r2SCAN+U run on MnFe₂O₅ (C2/c, No. 15) finished: formation energy per atom = -1.69 eV/atom
r2SCAN+rVV10 run on Rb2NaSbSe2S2 (Fmm2) finished: formation energy per atom = -1.01 eV/atom
perturbation theory (r2SCAN) run on PbSnS₂ (P2₁/c, No. 14), temperature: 600, bands: hse06, carriers: electrons, doping: 19 finished: ε_inf specified in the AMSET settings = 11.6
the Boltzmann equation for a metal (on r2SCAN's electron-phonon coupling, with PBEsol's spin-orbit correction) run on PtBi₃ (Im3̄, No. 204) finished: electronic mean free path ℓ at T = 300 K from r²SCAN, with any spin–orbit coupling correction included = 2.6 nm, r2SCAN electron-phonon resistivity at 300 K, SOC-corrected where applicable = 154.59 uOhm cm, 300 K resistivity of 8-nm-wide square nanowires from r2SCAN, corrected for spin-orbit interaction where applicable = 180.2 uOhm cm, τ_Drude(300 K) = 6.0 fs, ratio of worst-direction to best-direction resistivity in r2SCAN, after any SOC correction = 1.00, lowest principal value of ρe-ph at 300 K from r2SCAN with any correction for spin-orbit interaction = 154.59 uOhm cm
r2SCAN, at 300 K with vibrations run on LaMoBO₆ (P2₁, No. 4) finished: vibrationally corrected r²SCAN volume at 300 K = 13.00 A^3/atom [measured: volume = 12.79 Å³/atom (293 K, diffraction)]
DFT-r2SCAN run on Mo₂OsAl₄B₂ (Cmmm, No. 65) finished: crystallographic density Dx = 7.67 g/cm³, signed distance to the hull of all other phases (positive above) = 4 meV per atom, E_coh = 5.65 eV/atom, electronic density of states at the Fermi level N(EF) = 0.15 per eV per atom
DFT-r2SCAN run on alpha-PbO2-type stannic oxide (110) (Pbcn, No. 60) finished: surface energy = 1.50 J/m^2
DFT-r2SCAN run on NaLi₄F₅ (R3̄m, No. 166) finished: calculated bandgap = 8.20 eV
DFT-r2SCAN run on Hf₅C₄Cl₂ (P3̄m1, No. 164) finished: crystallographic density Dx = 10.10 g/cm³, signed distance to the hull of all other phases (positive above) = 22 meV per atom, E_coh = 7.24 eV/atom, electronic density of states at the Fermi level N(EF) = 0.51 per eV per atom
strained cells' stresses (r2SCAN) run on MgHg₃As₁₆ (P1, No. 1), temperature: 600, bands: hse06, carriers: electrons, doping: 19 finished: longitudinal elastic modulus (AMSET input) = 61 GPa
r2SCAN+rVV10 run on Tl5SrTiNbSe8 (P21212) finished: G = 9 GPa, Young's modulus of elasticity = 24 GPa
DFT-r2SCAN run on La₅Ni₂B₂N₅ (I4/mmm, No. 139) finished: formation energy per atom = -1.26 eV/atom
DFT-PBEsol run on Ni₂Ir₂Pt (105) (I4/mmm, No. 139), treated as non-magnetic finished: work function Φ = 5.50 eV
r2SCAN+rVV10 run on ZnB₂Se₄ (Pc, No. 7) finished: magnetization M = 0.00 μB/atom
DFT-r2SCAN run on Cs₄BaP (P4/nmm, No. 129) finished: V/N = 79.6 A^3/atom
HSE06, on the structure from r2SCAN+U, of the electrons alone, at long wavelengths run on rutile manganese(IV) oxide finished: HSE06 refractive index = 2.916, birefringence Δn calculated with HSE06 = 0.204 [measured: refractive index = 2.4 (pyrolusite, at 589 nm)]